Calculations on wurtzite InAs (#186) (uniaxially strained by +0.8% along [0001]) with SCAN0 yield a calculated direct gap E_g,dir of 1.262 eV. Experiment gives InAs (wurtzite, P63mc) a band gap of 0.44 eV (nanostructure, 300 K, polarized photocurrent spectroscopy).

Calculations on Ruddlesden-Popper ZrBa2O4 ((001)-plane biaxial strain: -1.5%) with hybrid DFT (HSE06) (remark: without LO-TO splitting) yield a highest-frequency Γ mode without LO–TO splitting of 560 cm⁻¹.

Calculations on Ca2CuZn6 (P-3m1) with SOGGA (remark: doubtful) yield a density of states within about 0.2 eV of the Fermi energy of 0.401 states/eV per atom.

With SevenNet-0 (machine-learned potential), we obtain for TiHf3N (#221) a formation enthalpy of -0.82 eV atom⁻¹.